First-principles data

Task: estimate the GGA-PBEsol result for MgSc2S4 (Fd-3m) (+1.5% biaxial strain in the (001) plane).
Answer: volume 21 Å³/atom
As measured, unstrained MgSc2S4 (Fd-3m) has a volume of 21.43 Å³/atom (diffraction).

Task: estimate the r²SCAN result for Hf4Ni7Ge6 (Im-3m) (-0.8% uniaxial strain along [001]).
Answer: volume 14 Å³/atom

Task: estimate the SevenNet-l3i5 (machine-learned potential) result for ScAl3O6 (Cm).
Answer: volume 11 Å³/atom

Task: estimate the r²SCAN result for InGa2Al3P6 (Pm, no. 6).
Answer: volume 21 Å³/atom

Q: What does GGA-PBE give for ordered NiGe0.5Si0.5 (Pmm2, no. 25)?
A: The volume is 13 Å³/atom.

Q: What does GGA-PBE give for YScB2N4 (P2/m, no. 10)?
A: The volume is 10 Å³/atom.

Q: What does r²SCAN give for ordered Ge0.25Si0.75 (P-4m2, no. 115)?
A: The volume is 21 Å³/atom.

Task: estimate the DFT-LDA result for ordered In0.5Ga0.5Te (P-6m2, no. 187).
Answer: volume 31 Å³/atom